First-principles data

crystal & symmetry & theory & calculated bandgap energy [eV] & experimental value \\
\hline
CsHgF & P4/nmm, tetragonal & r²SCAN & 1.20 & - \\
BiOF (bismuth oxide fluoride) & Cmcm, orthorhombic & HSE06 & 4.64 & BiOF (P4/nmm): band gap 3.93 eV (powder, diffuse reflectance) \\